[DD-r2SCANH] SrAl4O7 [C2/c], +1% uniaxial strain along [010]: calculated lowest direct bandgap = 7.673 eV; vs observed: SrAl4O7 (C2/c): optical gap = 5.11 eV (powder, doped with 15% Dy3+, combustion synthesis, UV absorption)
[r2SCAN+rVV10] CsPbInCl6 [#149], -2.4% [11-20] uniaxial strain: mean atomic volume = 35.8 Å3/atom
[DFT-HSE06] VW2 [#139]: mean atomic volume = 14.8 Å3/atom
[DFT-PBEsol] Ta2NbCo6Ga3 [#71]: mixing enthalpy with respect to Fm-3m TaCo2Ga and Fm-3m NbCo2Ga = -0.396 meV per atom, Poisson's ratio (Hill) = 0.316, longitudinal wave velocity of the polycrystalline aggregate = 5.587 km s⁻¹, aggregate shear-wave velocity VS = 2.897 km s⁻¹, Debye temperature from elastic wave velocities = 413.7 K
[RPA@r2SCAN] Zr2AuAg [#99]: ΔEf = -0.35 eV atom⁻¹
[DFT-HSE06] HfNb2N3 [P-6m2]: ΔEf = -1.38 eV atom⁻¹
[PET-OMat-S (machine-learned potential)] InAuNiSn [#156], (11-20) plane strained biaxially by +1.5%: strain energy = 3.226 meV per atom, ⟨σ∥⟩ (tension positive) = 1.653 GPa
[PET-MAD-S 1.6 (machine-learned potential)] AlPt2Zn2Ga2 [#166] (remark: without LO-TO splitting): highest optical phonon frequency at Γ = 267 1/cm
[mTASK] SrCaMo2O8 [I-4]: me* = 3.42 m_0
[MACE-MPA-0 (machine-learned potential)] HfZrNi4 [F-43m]: mean atomic volume = 13.9 Å3/atom
[r2SCAN+D3(BJ)] Fr3LuF6 [#87]: me* = 0.40 m_0
[DFT-PBEsol] InGa3N4 [P-4m2]: ΔEf = -0.40 eV atom⁻¹
[DFT-r2SCAN] wurtz-stannite Cu2ZnSiS4, (001) plane strained biaxially by -0.75% (remark: without LO-TO splitting): highest optical phonon frequency at Γ = 523 1/cm
[PET-OMat-S (machine-learned potential)] Hf3SnC [Pm-3m]: Voigt–Reuss–Hill shear modulus = 34.55 GPa, E_Hill = 95.57 GPa, C11 = 177.0 GPa, C12 = 115.8 GPa, C44 = 37.47 GPa, Poisson's ratio (Hill) = 0.383
[DFT-r2SCAN] CsSrSb2As2 [#6]: DOS within ~0.2 eV of EF = 0.337 states/eV per atom
[DFT-HSE06] Ti2W [#139], +3% (001) biaxial strain, out-of-plane dimension fixed: lowest optical phonon frequency at Γ (imaginary shown as negative) = 135.2 1/cm
[r2SCAN+D3(BJ)] HfNbSe4 [#10]: cell parameter a = 6.194 angstrom, cell parameter along the b axis = 3.605 angstrom, lattice parameter c = 6.274 angstrom, crystallographic density Dx = 6.962 g/cm^3, nearest-neighbor distance averaged over all atoms = 2.619 angstrom, mean interatomic distance between hafnium and its 6 nearest neighbouring atoms = 2.650 angstrom
[DFT-PBEsol] ordered CoGa0.5Al0.5 [#225]: bulk modulus B = 199 GPa
[DFT-PBEsol] BaCdIn3 [#119], -1% [100] uniaxial strain: DOS within ~0.2 eV of EF = 0.314 states/eV per atom, strain energy = 0.369 meV per atom, longitudinal stress in uniaxial tension (+) or compression (−) = -0.543 GPa
[DFT-PBEsol] Sc2CoAg [#123], under 6 GPa: magnetization M = 0.08 μ_B/atom
[DFT (LDA)] Ir3Ga [#140]: mean atomic volume = 13.8 Å3/atom
[DFT-PBEsol] Ru2Ni4Al3Ge3 [#139]: ΔEf = -0.44 eV atom⁻¹
[PET-MAD-S 1.6 (machine-learned potential)] ScGaAl2N4 [#99], under 6 GPa: κl,avg (300 K) = 10.58 W/m-K, κL perpendicular to c at 300 K = 10.97 W/m-K, κph ∥ c at 300 K = 9.789 W/m-K, orientation-averaged phonon thermal conductivity at 300 K for isotopically pure material = 10.61 W/m-K
[DFT-r2SCAN] B-Ta2O5 [C2/c], -0.5% biaxial strain in the (001) plane: mean atomic volume = 11.9 Å3/atom; vs observed: unstrained Ta2O5 (Pmmm): volume = 12.73 Å³/atom (diffraction)